{"formula": "ordered Ta₀.₅Nb₀.₅N", "sg": "#187", "case": "-1.5% equibiaxial strain in (0001)", "xc": "PET-MAD-S 1.6 (machine-learned potential)", "volume per atom [Å3/atom]": 10}
{"formula": "CuSe2O5", "sg": "C2/c", "case": "+1.5% biaxial strain in the (010) plane", "xc": "PBE0", "remark": "not the ground state", "maximum local spin moment [μ_B]": 0.733, "experiment": "unstrained CuSe2O5 (monoclinic, C2/c): ordered moment 0.52 μB (single crystal, for Cu, 6 K, single-crystal neutron diffraction)"}
{"formula": "Ti2V2Si3Ge", "sg": "Pmmm", "xc": "r2SCAN", "calculated VBM–CBM gap [eV]": 0.0}
{"formula": "As₂Ga₃P", "sg": "#156", "case": "+3.38% shear, axes [11̄00] and [0001]", "xc": "PET-OMat-S (machine-learned potential)", "E_strain [meV/atom]": 2.962, "shearing stress [GPa]": 1.256}
{"formula": "SnSi4CGe4", "sg": "R3m", "case": "at 6 GPa", "xc": "LDA", "remark": "doubtful", "average DOS within approximately ±0.2 eV of the Fermi level [states/eV per atom]": 0.151}
{"formula": "zinc silicon nitride", "sg": "#160", "case": "+3% equibiaxial strain in (101̄0)", "xc": "r²SCAN+rVV10", "volume per atom [Å3/atom]": 11}
{"formula": "AsIMg₂", "sg": "#160", "xc": "optB88-vdW", "remark": "doubtful", "m_h* (harmonic average over directions) [mₑ]": 0.359}
{"formula": "Rb2WO4", "sg": "C2/m", "case": "+2.25% biaxial strain in the (001) plane", "xc": "PET-MAD-S 1.6+D3(BJ) (machine-learned potential)", "E_strain [meV/atom]": 3.739, "average in-plane stress (σ_xx + σ_yy)/2 (tensile > 0) [GPa]": 1.254}
{"formula": "Ag₂CoPb", "sg": "#225", "xc": "PBE", "remark": "not the ground state", "average DOS within approximately ±0.2 eV of the Fermi level [states/eV per atom]": 1.761, "avg. Fermi velocity v_F [10⁵ m/s]": 1.646, "spin polarization P close to the Fermi level [%]": -83.27, "maximum local spin moment [μ_B]": 1.589}
{"formula": "rutile iron difluoride", "sg": "#136", "xc": "r2SCAN", "volume per atom [Å3/atom]": 12, "experiment": "volume 12.17 Å³/atom (diffraction)"}
{"formula": "WC-type MoN", "sg": "P-6m2", "case": "+2% uniaxial strain along [1-100]", "xc": "PBE", "calculated VBM–CBM gap [eV]": 0.0, "experiment": "unstrained MoN (phase not stated): band gap 0 eV (a metal, no gap)"}
{"formula": "Ga2AlPAs2", "sg": "P3m1", "case": "+0.5% biaxial strain in the (0001) plane", "xc": "PBE", "calculated VBM–CBM gap [eV]": 0.7}
{"formula": "ordered In₂S₂.₅Se₀.₅", "sg": "#5", "case": "+2.4% equibiaxial strain in (010)", "xc": "PBE", "unit-cell edge length a [Å]": 11.93, "lattice parameter b [Å]": 6.534, "unit-cell edge length c [Å]": 7.377, "ρ [g cm⁻³]": 4.839, "⟨d_NN⟩ [Å]": 2.602, "shortest Se–neighbor distance in the first coordination shell [Å]": 2.766}
{"formula": "In3SbP2", "sg": "I-4m2", "case": "-1.5% biaxial strain in the (110) plane, other dimensions held", "xc": "PBE", "frequency of the lowest Γ-point optical mode (negative values denote imaginary frequencies) [cm-1]": 37.88}
{"formula": "CuS", "sg": "Fm-3m", "xc": "r²SCAN+D3(BJ)", "ρ [g cm⁻³]": 5.664, "⟨d_NN⟩ [Å]": 2.411, "unit-cell edge length a [Å]": 4.822, "closest interatomic contact involving copper [Å]": 2.411, "experiment": "CuS (covellite, P63/mmc): density 4.7 g/cm³"}
{"formula": "MgZnTe2", "sg": "R3m", "xc": "r2SCAN", "calculated direct band gap [eV]": 1.870}
{"formula": "Hf2NbTi3C6", "sg": "C2/m", "case": "-2.4% biaxial strain in the (001) plane", "xc": "r2SCAN", "calculated VBM–CBM gap [eV]": 0.0}
{"formula": "O₈Si₂SnTi", "sg": "#65", "xc": "PBE", "remark": "doubtful", "electron effective mass [mₑ]": 1.68}
{"formula": "OSn₆", "sg": "#162", "case": "at 8 GPa", "xc": "SevenNet-0 (machine-learned potential)", "volume per atom [Å3/atom]": 21}
{"formula": "wurtzite MgO", "sg": "P63mc", "case": "on the lattice of ZnO", "xc": "SevenNet-l3i5 (machine-learned potential)", "remark": "without LO-TO splitting", "highest optical phonon frequency at Γ [cm-1]": 512, "experiment": "unstrained MgO (rocksalt, Fm-3m): highest zone-centre phonon 396 cm⁻¹ (single crystal, 300 K, infrared spectroscopic ellipsometry)"}
{"formula": "ordered Zr₀.₅Ti₀.₅MoSi₂", "sg": "#25", "xc": "r2SCAN", "unit-cell edge length a [Å]": 3.533, "lattice parameter b [Å]": 7.273, "unit-cell edge length c [Å]": 4.885, "ρ [g cm⁻³]": 5.865, "⟨d_NN⟩ [Å]": 2.542}
{"formula": "NbWTi2O8", "sg": "Cm", "case": "+1% biaxial strain in the (001) plane", "xc": "WC", "average DOS within approximately ±0.4 eV of the Fermi level [states/eV per atom]": 0.220}
{"formula": "ordered TiSi₀.₇₅Ge₀.₂₅", "sg": "#69", "case": "under uniaxial strain of +1.2% in the [001] direction", "xc": "r2SCAN", "calculated VBM–CBM gap [eV]": 0.0}
{"formula": "GeO₈Si₂Zr", "sg": "#156", "xc": "MACE-MPA-0 (machine-learned potential)", "remark": "without LO-TO splitting", "highest optical phonon frequency at Γ [cm-1]": 1128}